Computed values

Formula; Space group; Case; expt.; Theory; Remark; Result
fluorite-type cobalt disilicide; Fm-3m; (001) biaxial strain, ε = +1.2%; -; GFN1-xTB (tight binding); -; lowest optical-branch frequency at the BZ center (negative for an imaginary mode) 287.8 cm-1
SSb2Te2; R3m; at 3 GPa; -; PBE+D3; -; lowest optical-branch frequency at the BZ center (negative for an imaginary mode) 58.82 cm-1
SrGaSO2; P4/mmm; -; -; PET-OMat-S (machine-learned potential); -; lowest optical-branch frequency at the BZ center (negative for an imaginary mode) -128.0 cm-1
GaInAs2; P3m1; -; -; PET-OMAD-S (machine-learned potential); -; lowest optical-branch frequency at the BZ center (negative for an imaginary mode) 35.12 cm-1
Al5NbTi2; Pmm2; -; -; PET-OMat-S (machine-learned potential); -; lowest optical-branch frequency at the BZ center (negative for an imaginary mode) 161.1 cm-1
S4SnZr; -; 2D sheet; -; GGA-PBEsol; -; lowest optical-branch frequency at the BZ center (negative for an imaginary mode) 29.09 cm-1
InGa5As6; P3m1; -; -; MACE-MPA-0+D3(BJ) (machine-learned potential); -; lowest optical-branch frequency at the BZ center (negative for an imaginary mode) 31.72 cm-1
iron(II) selenide; -; 2D sheet, uniaxial strain of -2% parallel to the shortest primitive vector; -; GGA-PBE; doubtful; lowest optical-branch frequency at the BZ center (negative for an imaginary mode) 140.7 cm-1
InS; -; sheet; -; LDA; -; lowest optical-branch frequency at the BZ center (negative for an imaginary mode) 42.80 cm-1
GeSi3; P3m1; -; -; PET-OMAD-S (machine-learned potential); -; lowest optical-branch frequency at the BZ center (negative for an imaginary mode) 76.90 cm-1
ordered Sc0.75In0.25N; P4/mmm; -; -; PET-OMat-S (machine-learned potential); -; lowest optical-branch frequency at the BZ center (negative for an imaginary mode) 117.8 cm-1
FMnO5ScSr2; Pmmm; -; -; MACE-MPA-0 (machine-learned potential); not the ground state; lowest optical-branch frequency at the BZ center (negative for an imaginary mode) -65.07 cm-1
InLi2Tl; F-43m; -; -; GGA-PBE; -; lowest optical-branch frequency at the BZ center (negative for an imaginary mode) 101.2 cm-1
calcium hydride; Fm-3m; at 1.5 GPa; -; GGA-PBEsol; -; lowest optical-branch frequency at the BZ center (negative for an imaginary mode) 727.9 cm-1
silicon carbide; P-6m2; (0001) biaxial strain, ε = +1.2%; -; rev-vdW-DF2; -; lowest optical-branch frequency at the BZ center (negative for an imaginary mode) 65.47 cm-1
AuNa3O; Pm-3m; -; -; SevenNet-0 (machine-learned potential); -; lowest optical-branch frequency at the BZ center (negative for an imaginary mode) 87.08 cm-1
LaPt2Rh2Sm; Imm2; -; -; MACE-MPA-0 (machine-learned potential); -; lowest optical-branch frequency at the BZ center (negative for an imaginary mode) 61.45 cm-1
HfSi3V4; I4/mcm; -; -; PET-OMAD-S (machine-learned potential); -; lowest optical-branch frequency at the BZ center (negative for an imaginary mode) 83.85 cm-1
Hf2KO6Sc; P4/mmm; -; -; GGA-PBEsol; -; lowest optical-branch frequency at the BZ center (negative for an imaginary mode) -272.8 cm-1
Al6Sn; C2/m; -; -; PET-OMat-S (machine-learned potential); -; lowest optical-branch frequency at the BZ center (negative for an imaginary mode) 32.73 cm-1
YAlO3; R-3c; -; "YAlO3 (Pnma): size of the birefringence = 0.017 (single crystal, at 589 nm); YAlO3 (orthorhombic distorted perovskite (Pbnm), Pnma): electronic permittivity = 3.625 (single crystal, along b, 300 K, spectroscopic ellipsometry); YAlO3 (orthorhombic, Pnma): refractive index = 1.938 (single crystal, at 589 nm, birefringent)"; GGA-PBEsol; -; "lowest optical-branch frequency at the BZ center (negative for an imaginary mode) 12.66 cm-1; mean clamped-ion dielectric constant 4.278; direction-averaged n(0) 2.068; optical birefringence (extraordinary minus ordinary) -0.046"
GaBP2; R3m; +1% uniaxial strain along [0001], other dimensions held; -; GGA-PBEsol; -; lowest optical-branch frequency at the BZ center (negative for an imaginary mode) 125.6 cm-1
ordered Sc0.5Al0.5N; P4/mmm; (110) biaxial strain, ε = -1.6%; -; r²SCAN; -; lowest optical-branch frequency at the BZ center (negative for an imaginary mode) 53.45 cm-1
As3Sb; Pm; -; -; PET-OMAD-S+D3(BJ) (machine-learned potential); -; lowest optical-branch frequency at the BZ center (negative for an imaginary mode) 74.86 cm-1